SnSi11 (tin silicide) (space group Cm) by GFN1-xTB (tight binding) → volume 24.7 Å³/atom
HfZrS4 (hafnium zirconium sulfide) (space group I41/a) by SevenNet-0+D3(BJ) (machine-learned potential) → formation energy -1.55 eV/atom
Cd3 Se2 Sn1 Te2 (space group P4mm), +0.8% uniaxial deformation along [110] by rev-vdW-DF2 → density of states within about 0.2 eV of the Fermi level 0.267 states/eV per atom, energy relative to the unstrained cell 0.341 meV/atom, uniaxial stress, positive in tension 0.649 GPa
AgGaO2 (silver gallium oxide) (space group P3m1) by DFT-LDA (remark: without LO-TO splitting) → highest zone-center phonon frequency 745 cm-1; vs experimental value: AgGaO2 (3-layer polytype, R-3m): highest zone-centre phonon 674 cm⁻¹ (powder, Raman)
As1 B1 P1 Sb1 (space group R3m) by PET-MAD-S 1.6 (machine-learned potential) → bulk modulus 60 GPa
Ge1 Si2 Sn1 (space group P3m1), -2.25% uniaxial deformation along [1-100] by PET-OMAD-S (machine-learned potential) → volume 23.6 Å³/atom
Al2 As1 Sb1 (space group P-4m2) by GW (G₀W₀@LDA) → calculated band gap 1.12 eV
CuO (space group P63mc) by DFT (PBE) → volume 11.6 Å³/atom; vs experimental value: CuO (C2/c): volume 10.13 Å³/atom (diffraction)
WMoTe4 (space group P-6m2) by HSE06@PBE → calculated band gap 1.11 eV
C1 Mo1 N1 Nb1 (space group Pmm2) by DFT (PBE) → volume 10.5 Å³/atom
Cl2 Te1 (space group P42/mnm) by r2SCAN+D3(BJ) (remark: doubtful) → volume 39.0 Å³/atom
HfWO5 (hafnium tungsten oxide) (space group I4mm) by DFT (PBE) → volume 19.7 Å³/atom
Pb2NbRuO6 (lead niobium ruthenium oxide) (space group P4/mmm), biaxial ε∥ = -2.25%, (001) plane by DFT-LDA → net magnetic moment 0.08 μB/atom
TaNbRu2Co2 intermetallic (space group Imm2), -0.5% uniaxial deformation along [010] by DFT (PBEsol) → calculated band gap 0.00 eV
KLiSe (space group P4/nmm), +0.8% uniaxial strain along [100] by DFT (PBEsol) → lowest optical phonon at the zone centre (negative if imaginary) 90.89 cm⁻¹, mean electronic relative permittivity 4.121, long-wavelength refractive index (mean over directions) 2.030
LiCo2GaO4 (lithium cobalt gallium oxide) (space group C2/m) by DFT (PBE) → volume 10.0 Å³/atom